Computed values

Experimentally, undoped BaIn2O4 (monoclinic, P21/c) has a band gap of 2.8 eV (powder, diffuse reflectance). According to HSE, the point defect F(O) in BaIn₂O₄ (I4₁/amd, no. 141) (1 in 16) has a calculated largest E_g near the Fermi energy of 2.590 eV and a calculated energy separation between the highest filled and lowest empty states of 0.000 eV.
According to HSE, the neutral point defect V(Ga) in Mg₂AuGaSe₄ (I4̄2m, no. 121) (32-atom cell) (remark: doubtful) has a calculated largest E_g near the Fermi energy of 1.550 eV and a M_tot per cell of 2.994 μB.
According to r2SCAN0, the point defect Sn(Sb) (site 4 of 5) in Ga₃Al₃PSb₅ (Pmm2, no. 25) (1 in 10) has a calculated largest E_g near the Fermi energy of 0.550 eV and a calculated energy separation between the highest filled and lowest empty states of 0.000 eV.
According to HSE, the neutral point defect B(Ga) (site 1 of 2) in GaBP₂ (P3m1, no. 156) (32-atom cell) has a calculated largest E_g near the Fermi energy of 1.124 eV and a calculated energy separation between the highest filled and lowest empty states of 1.124 eV.